First-principles data

compound & symmetry & system & method & result & lab value \\
\hline
W6IrAl & Pm-3 & - & DFT (r2SCAN) & a 4.982 angstrom; ρ$_{calc}$ 17.75 g/cm³; mean nearest-neighbour distance 2.548 angstrom & - \\
YAuOSe & Cmme & - & DFT (r2SCAN) & a 5.588 angstrom; unit-cell edge length b 5.620 angstrom; lattice constant c 9.580 angstrom; ρ$_{calc}$ 8.408 g/cm³; mean nearest-neighbour distance 2.394 angstrom & - \\
BeO & P42/mnm & -1% uniaxial strain along [110] & hybrid DFT (HSE06) & a 4.578 angstrom; lattice constant c 2.683 angstrom; ρ$_{calc}$ 2.954 g/cm³; mean nearest-neighbour distance 1.611 angstrom; shortest center-to-vertex distance in the Be coordination polyhedron 1.608 angstrom; maximum first-shell bond length around beryllium 1.661 angstrom & unstrained BeO (β, P42/mnm): a = 4.75, c = 2.74 Å; unstrained BeO (β, tetragonal, P42/mnm): density = 2.69 g/cm³ (theoretical density, high-temperature phase) \\
In$_2$NAs & P3m1 & - & DFT (r2SCAN) & a 3.902 angstrom; lattice constant c 19.53 angstrom; ρ$_{calc}$ 6.165 g/cm³; mean nearest-neighbour distance 2.315 angstrom & - \\
TiWCoCu & Pmmm & - & DFT (r2SCAN) & a 3.565 angstrom; unit-cell edge length b 3.754 angstrom; lattice constant c 3.933 angstrom; ρ$_{calc}$ 11.18 g/cm³; mean nearest-neighbour distance 2.588 angstrom; average bond length from Cu to its 12 closest atoms 2.654 angstrom & - \\
MgLaAg$_2$ & R$\bar{3}$m & - & DFT (r2SCAN) & a 4.842 angstrom; lattice constant c 14.21 angstrom; ρ$_{calc}$ 6.541 g/cm³; mean nearest-neighbour distance 2.939 angstrom & - \\
Fr$_2$AsCl$_5$ & I4mm & - & DFT (r2SCAN) & a 7.858 angstrom; lattice constant c 9.566 angstrom; ρ$_{calc}$ 3.925 g/cm³; mean nearest-neighbour distance 2.725 angstrom; shortest center-to-vertex distance in the Cl coordination polyhedron 2.211 angstrom; maximum first-shell bond length around chlorine 2.506 angstrom & - \\
CrNi$_5$ & Cmmm & - & DFT-PBEsol & a 3.470 angstrom; unit-cell edge length b 10.39 angstrom; lattice constant c 3.485 angstrom; ρ$_{calc}$ 9.136 g/cm³; mean nearest-neighbour distance 2.432 angstrom; average bond length from Cr to its 12 closest atoms 2.444 angstrom & - \\
WMn$_2$Pt & P4/mmm & [110] axis strained uniaxially by -0.8% & DFT-PBEsol & a 3.783 angstrom; lattice constant c 3.601 angstrom; ρ$_{calc}$ 15.76 g/cm³; mean nearest-neighbour distance 2.611 angstrom; shortest center-to-vertex distance in the Mn coordination polyhedron 2.611 angstrom; maximum first-shell bond length around manganese 2.685 angstrom & - \\
NiRhF$_6$ & R$\bar{3}$ & - & DFT (r2SCAN) & a 4.916 angstrom; lattice constant c 13.47 angstrom; ρ$_{calc}$ 4.869 g/cm³; mean nearest-neighbour distance 1.932 angstrom; shortest center-to-vertex distance in the F coordination polyhedron 1.927 angstrom; maximum first-shell bond length around fluorine 1.965 angstrom & - \\
ordered Mg$_{0.2}$Cd$_{0.8}$S & I$\bar{4}$m2 & - & DFT (r2SCAN) & a 4.132 angstrom; lattice constant c 29.11 angstrom; ρ$_{calc}$ 4.239 g/cm³; mean nearest-neighbour distance 2.518 angstrom & - \\
Cu$_3$Sn & Immm & - & DFT (r2SCAN) & a 3.854 angstrom; unit-cell edge length b 3.860 angstrom; lattice constant c 7.532 angstrom; ρ$_{calc}$ 9.169 g/cm³; mean nearest-neighbour distance 2.694 angstrom; average bond length from Sn to its 12 closest atoms 2.706 angstrom & Cu3Sn (phase not stated): density = 8.9 g/cm³ (298 K) \\
cubic perovskite CsCaBr$_3$ & Pm$\bar{3}$m & - & DFT (r2SCAN) & a 5.712 angstrom; ρ$_{calc}$ 3.676 g/cm³; mean nearest-neighbour distance 3.093 angstrom; shortest center-to-vertex distance in the Ca coordination polyhedron 2.856 angstrom; maximum first-shell bond length around calcium 2.856 angstrom & a = 5.69 Å; CsCaBr3 (Pm-3m): density = 3.72 g/cm³ (Eu2+-doped) \\
Ta$_2$NbV$_2$N$_5$ & P3m1 & - & DFT (r2SCAN) & a 2.874 angstrom; lattice constant c 13.91 angstrom; ρ$_{calc}$ 10.45 g/cm³; mean nearest-neighbour distance 2.146 angstrom & - \\
Mg$_3$BN$_3$ & P6$_3$/m & at p = 6 GPa & DFT (r2SCAN) & a 5.965 angstrom; lattice constant c 4.389 angstrom; ρ$_{calc}$ 3.088 g/cm³; mean nearest-neighbour distance 1.725 angstrom; shortest center-to-vertex distance in the N coordination polyhedron 1.493 angstrom; maximum first-shell bond length around nitrogen 1.493 angstrom & Mg3BN3 (hexagonal, Mg3BN3(I), low-pressure phase, P63/mmc): density = 2.4 g/cm³ (calculated from lattice parameters) \\
Ag$_2$InAlSe$_4$ & I$\bar{4}$ & - & DFT (r2SCAN) & a 6.078 angstrom; lattice constant c 11.40 angstrom; ρ$_{calc}$ 5.313 g/cm³; mean nearest-neighbour distance 2.491 angstrom & - \\